According to LDA, IrNiSi2 (space group Pmc21) has an electronic DOS in a window of about ±0.2 eV centered on the Fermi energy of 0.341 states/eV per atom.
According to PBEsol, Al2Se3 (space group R3, No. 146) (+2.25% biaxial strain in the (0001) plane, other dimensions held) has an electron effective mass m* of 0.17 mₑ.
At the LDA level, Hf5CN4 (space group R-3m, No. 166) (+1.5% biaxial strain in the (0001) plane) shows a lattice strain perpendicular to the (0001) planes of -1.144 %.
At the PBE level, Ba3Ti2SnO9 (space group P4/mmm) (remark: doubtful) shows a hole effective mass m_h* harmonically averaged over directions of 1.207 mₑ.
According to LDA, SrZn2Ge2 (space group I4/mmm, No. 139) (at 1.5 GPa) has an electronic DOS in a window of about ±0.2 eV centered on the Fermi energy of 0.229 states/eV per atom.
According to PBEsol, Si2C3 (space group R3m, No. 160) (at 12 GPa) has an electronic DOS in a window of about ±0.2 eV centered on the Fermi energy of 0.055 states/eV per atom.
At the r²SCAN level, PbZrO2Se (space group P4/mmm, No. 123) (at 3 GPa) shows a calculated energy band gap of 1.29 eV.
At the PBE level, Pt shows a K_0 of 245 GPa. When it is measured, the bulk modulus is 278 GPa (compressibility).
At the TPSS level, Th2MnN3 (space group C2/m, No. 12) (remark: doubtful: it includes the strain energy of another functional's geometry) shows an E_form of -1.43 eV per atom.
According to PET-OMAD-S (machine-learned potential), Ge3C (space group P-4m2, No. 115) has a K_0 of 104 GPa.
According to PBEsol, Pb3Zr2S7 (space group I4/mmm, No. 139) has an E_form of -0.88 eV per atom.
According to LDA, ScInAl2N4 (space group P3m1, No. 156) has a hole effective mass m_h* harmonically averaged over directions of 0.731 mₑ.
At the MACE-MPA-0 (machine-learned potential) level, YSc2GaN4 (space group I4/mmm, No. 139) (remark: without LO-TO splitting) shows a highest Γ-point phonon frequency of 505 cm⁻¹.
At the PBEsol level, hcp Co (space group P63/mmc) shows an elastic stiffness coefficient c12 of 195.1 GPa, an elastic stiffness coefficient c13 of 133.6 GPa, an elastic stiffness coefficient c33 of 470.8 GPa, an elastic stiffness coefficient c44 of 111.1 GPa, a largest on-site spin moment of 1.552 Bohr magnetons and a ν_VRH of 0.291. As measured, it has a C12 of 165 GPa (hcp, single crystal, 298 K, adiabatic), a C13 of 103 GPa (hexagonal, single crystal, 298 K, adiabatic), a C33 of 357 GPa (single crystal, ultrasound), a C44 of 75.5 GPa (hcp, single crystal, 298 K), an ordered moment of 1.71 μB (powder, for Co) and a Poisson's ratio of 0.32 (α (hexagonal)).
According to r²SCAN, Ni4VGeO8 (space group Imm2, No. 44) has a total magnetic moment per atom of 0.07 μB per atom.
At the rev-vdW-DF2 level, SnO (space group Cmc21, No. 36) (at 2 GPa) shows a hole effective mass m_h* harmonically averaged over directions of 0.899 mₑ.
At the LDA level, PbZn3S4 (space group P3m1, No. 156) shows an average volume per atom of 21.4 A^3/atom.
At the PET-OMAD-S (machine-learned potential) level, BaAl2ZrO6 (space group R32) (at 6 GPa) shows an average volume per atom of 10.4 A^3/atom.
At the rVV10 level, Heusler LiAg2Sn (space group Fm-3m, No. 225) shows an average volume per atom of 18.8 A^3/atom. Experimentally, LiAg2Sn (Fm-3m) has a volume of 17.90 Å³/atom (293 K, diffraction).
According to PBE, Au2O3 (space group Fdd2) has an average volume per atom of 14.0 A^3/atom. Measurements on Au2O3 (Fdd2) find a volume of 12.95 Å³/atom (diffraction).
According to PET-OMat-S (machine-learned potential), Mn6OsPtN2 (space group P4/mmm, No. 123) has an average volume per atom of 11.5 A^3/atom.
At the LDA level, WMoN2Br2 (space group P-6m2, No. 187) (at 5 GPa) shows an average volume per atom of 13.4 A^3/atom.
According to PBEsol, ordered Hf0.4Zr0.6N (space group C2/m, No. 12) has an E_form of -1.98 eV per atom.
At the SevenNet-0 (machine-learned potential) level, MgTiB4 (space group Pmmm, No. 47) shows an E_form of -0.62 eV per atom.